First-principles data

1. Pd4AgSn (C2/m), (100) surface, 4.2 Å film: r2SCAN WF 4.51 eV
2. CoCuAl5 (R3m), (11-20) facet, 5.6 Å thin film: optPBE-vdW WF 4.41 eV
3. IrNiGe2 (Pmc2_1), neutral vacancy on the Ge sublattice (VGe) (next to 2 Ge, 4 Ir and 2 Ni), 32-atom supercell: HSE06 DOS near EF (about ±0.4 eV) 0.255 states/eV per atom
4. dicalcium cuprate (Immm), Cu-site Zn (ZnCu), 1 of 5 replaced: PBEsol DOS near EF (about ±0.4 eV) 0.133 states/eV per atom
5. SrSi2-type barium disilicide, Ba-site Rb (RbBa), 1 of 8 replaced: r2SCAN ΔE_sub 1.54 eV
6. SrCu2SiS4 (I-42m), Si-site Sb (SbSi), 1 of 4 replaced: PBEsol ΔE_sub 2.99 eV
7. MoRu4Al3 (I4/mmm): HISS computed electronic band gap 0.00 eV
8. CuAsO4 (I41md), (110) surface, 4.5 Å film: PBEsol+U (remark: doubtful: it includes the strain energy of another functional's geometry) surface energy γ 0.34 J/m^2
9. beta-indium monoselenide, In-site Ta (TaIn), 1 of 16 replaced: DD-RSH-CAM computed E_LUMO − E_HOMO 1.028 eV, net spin magnetisation per cell 2 μB, largest on-site spin moment 1.264 μB
10. NiAg8 (I4/mmm), (110) facet, 6.0 Å thin film: PBEsol DOS near EF (about ±0.2 eV) 0.398 states/eV per atom
11. NaCl-type gallium arsenide: r2SCAN atomic volume 18.9 A^3/atom [observed: GaAs (F-43m): volume = 22.59 Å³/atom (diffraction)]
12. Ta2NbSi3C6 (P3m1), C-site Ge (GeC) (site 6 of 6), 1 of 24 replaced: LDA (remark: doubtful: it includes the strain energy of another functional's geometry) ΔE_sub 2.79 eV